First-principles data

At the rev-vdW-DF2 level, ReMo$_2$S$_5$Te (space group Cm) shows a V/N of 19 Å3/atom.

According to DFT-LDA, the zirconium telluride ZrTe (space group P$\bar{6}$m2) ((10$\bar{1}$0) plane strained biaxially by +0.8%) has a V/N of 23 Å3/atom. Experimentally, unstrained ZrTe (P-6m2) has a volume of 23.68 Å³/atom (diffraction).

At the DFT (PBEsol) level, LaBaNO (space group R3m) shows a V/N of 19 Å3/atom.

According to r2SCAN meta-GGA, Cr2AlB (space group P63/mmc) (+1.6% uniaxial strain along [11-20]) has a V/N of 11 Å3/atom.

According to Stillinger-Weber (force field), the zinc mercury selenide ZnHg$_{3}$Se$_{4}$ (space group R3m) has a V/N of 27 Å3/atom.

At the r2SCAN meta-GGA level, Mn$_{3}$MgSeTe$_{3}$ (space group C2) shows a V/N of 30 Å3/atom.

According to HSE06+D3(BJ), the aluminum bismuth selenide AlBiSe (space group P2$_{1}$/m) (uniaxially strained by +1.2% along [010]) has a V/N of 28 Å3/atom.

According to r2SCAN meta-GGA, the calcium lithium phosphide CaLiP (space group P6$_{3}$/mmc) has a V/N of 19 Å3/atom.

According to r2SCAN meta-GGA, Li$_{2}$SiSe$_{3}$ (space group Cc) has a V/N of 23 Å3/atom.

According to DFT-LDA, MnPd2Sn (space group Fm-3m) has a V/N of 15 Å3/atom. As measured, it has a volume of 16.25 Å³/atom (diffraction).

At the PET-MAD-S 1.6 (machine-learned potential) level, the magnesium cadmium zinc telluride MgCd$_{4}$ZnTe$_{6}$ (space group P3m1) shows a V/N of 34 Å3/atom.

According to r2SCAN+rVV10+SOC, the thallium fluoride TlF (space group P4/nmm) has a V/N of 20 Å3/atom. Experiment gives it a volume of 21.91 Å³/atom (diffraction).

At the DFT-LDA level, Sc$_{3}$As$_{2}$S (space group Immm) shows a V/N of 18 Å3/atom.

According to r2SCAN meta-GGA, PbMg$_{2}$SiSb$_{4}$ (space group I$\bar{4}$) ((001) plane strained biaxially by -0.8%) has a V/N of 33 Å3/atom.

At the r2SCAN meta-GGA level, YScIn2N4 (space group P4mm) shows a V/N of 13 Å3/atom.

According to r2SCAN meta-GGA, Al$_{2}$GaAsN$_{2}$ (space group P3m1) has a V/N of 14 Å3/atom.